When inverse Heusler Fe$_2$CoSi is calculated with r2SCAN+D4, the unit-cell edge length a is 5.550 Å. In the lab, Fe2CoSi (F-43m) shows a = 5.64 Å (polycrystal, 295 K, powder X-ray diffraction). We ran BLYP on H3 O6 Rb1 Se2 in P2$_1$2$_1$2$_1$, no. 19 and found that its unit-cell edge length a is 6.207 Å, its cell length b is 6.785 Å and its length of lattice vector c is 18.646 Å. Experiment gives it a = 5.899, b = 6.243, c = 17.909 Å (diffraction, on the paper's own axes). We ran rev-vdW-DF2 on Cd2 Sb2 Sr1 in P-3m1, no. 164 and found that its unit-cell edge length a is 4.751 Å and its length of lattice vector c is 7.791 Å. Experiment gives it a = 4.709, c = 7.822 Å (diffraction). When AlB2-type TaB$_2$ is calculated with rVV10, the unit-cell edge length a is 3.103 Å and the length of lattice vector c is 3.352 Å. When it is measured, a = 3.098 Å (hexagonal). We ran vdW-DF2 on FeB-type TiSi in Pnma and found that its unit-cell edge length a is 6.686 Å, its cell length b is 3.682 Å and its length of lattice vector c is 5.070 Å. As measured, TiSi (Pnma) has a = 6.55, b = 3.64, c = 4.99 Å (published cell of synthetic TiSi, on the paper's own axes). We ran revPBE+D3 on Ba3Tb2P4S16 in Pbcn and found that its unit-cell edge length a is 18.859 Å, its cell length b is 10.151 Å and its length of lattice vector c is 12.484 Å. Experimentally, it has a = 19.113, b = 10.261, c = 12.616 Å (293 K, diffraction, on the paper's own axes). When Al2 Fe1 O4 in Fd-3m, no. 227 is calculated with revPBE+D3 (remark: D3 may have made this false), the unit-cell edge length a is 8.149 Å. In experiments on it, a = 8.15 Å (hercynite, spinel, 298 K, X-ray diffraction). When cubic Y$_2$O$_3$ is calculated with PBE+D3, the unit-cell edge length a is 10.596 Å. When Y2O3 (Ia-3) is measured, a = 10.607 Å (bixbyite). When Al3 Pt2 in P-3m1, no. 164 is calculated with BEEF-vdW, the unit-cell edge length a is 4.248 Å and the length of lattice vector c is 5.256 Å. In the lab, it shows a = 4.207, c = 5.173 Å (Ni2Al3 type, powder XRD with LaB6 standard). When rhombohedral B4C in R-3m is calculated with HSEsol, the unit-cell edge length a is 5.599 Å and the length of lattice vector c is 12.010 Å. In the lab, it shows a = 5.63, c = 12.14 Å. We ran optB88-vdW on B10 Ba2 O17 in P-1, no. 2 and found that its unit-cell edge length a is 6.737 Å, its cell length b is 9.857 Å, its length of lattice vector c is 10.022 Å, its unit-cell parameter α is 77.11 degrees, its unit-cell angle β is 83.29 degrees and its unit-cell parameter γ is 73.58 degrees. When O7 Ti2 Yb2 in Fd-3m, no. 227 is calculated with SCAN, the unit-cell edge length a is 9.994 Å. Measurements on O7 Ti2 Yb2 (Fd-3m) find a = 10.02 Å (cubic pyrochlore, 250 K, neutron powder diffraction).